Simulation summary

Cr$_{2}$GeO$_{6}$ (Pmn2$_{1}$), (010) facet | DFT (r2SCAN) | γ$_{surf}$ 1.24 J/m2
RaPd$_{5}$ (Pnma) | DFT (r2SCAN) | density 9.98 g/cm3 | ΔE vs. competing phases 55 meV per atom | E$_{coh}$ per atom 3.90 eV atom⁻¹ | DOS at the Fermi level 0.85 per eV per atom
Zn$_{8}$FeGa$_{3}$O$_{9}$N$_{3}$ (P1), (100) facet | DFT (r2SCAN) | γ$_{surf}$ 1.30 J/m2
ScInS$_{2}$ (R$\bar{3}$m) | hybrid DFT (HSE06) | calculated bandgap 0.83 eV
CsNi$_{2}$Te$_{3}$ (R$\bar{3}$m), (0001) facet, no spin | r2SCAN+rVV10 | ionization potential (IP) 2.88 eV
In3TeSe3 (R-3) | r2SCAN+rVV10 | total magnetic moment per atom 0.00 Bohr magnetons per atom
MgMnTeO6 (P312) | r2SCAN+U | total magnetic moment per atom 0.00 Bohr magnetons per atom
scandium(III) sulfide (P$\bar{1}$) | hybrid DFT (HSE06) | calculated bandgap 2.18 eV; vs observed: Sc2S3 (Fddd): band gap = 2.53 eV (powder, diffuse reflection spectroscopy)
YScAl2O6 (Pmn21) | hybrid DFT (HSE06) | calculated E$_{g}$ (direct) 6.81 eV | bandgap calculated with spin–orbit coupling (SOC) 6.70 eV
ThPdSn (Pnma) | DFT (LDA) | shear modulus μ 46 GPa | tensile modulus 122 GPa
InAlO$_{3}$ (Pnma) | hybrid DFT (HSE06) | calculated E$_{g}$ (direct) 4.42 eV
Ba2NiIrO6 (P3m1) | r2SCAN+U | density 7.62 g/cm3 | ΔE vs. competing phases 27 meV per atom | DOS at the Fermi level 0.12 per eV per atom
Ac$_{2}$Ti$_{3}$O$_{9}$ (I4/mcm) | hybrid DFT (HSE06) | calculated bandgap 3.66 eV
zinc silicon nitride (P3m1) | a calculation of effective masses (r2SCAN on HSE06's structure, without spin-orbit coupling) | energy separation between the CBM and the opposite-spin conduction band edge 0.00 eV | energy separation to the next conduction band at the CBM 3.31 eV | smallest separation ΔE$_{min}$ to the next band for near-edge hole states 0.00 eV | hole effective mass in the lightest direction 0.94 m_0 | highest hole effective mass in any crystal direction 41.08 m_0 | absolute VBM offset between spin channels 0.00 eV
GeNb2Te4 (C2/m), (001) surface, another cut | r2SCAN+rVV10 | γ$_{surf}$ 0.31 J/m2
S3O9 (R3m) | DFT (r2SCAN) | ΔH$_{f}$ -1.10 eV atom⁻¹; vs observed: SO3 (beta, P21/c): formation enthalpy = -454.51 kJ/mol, or -1.1777 eV/atom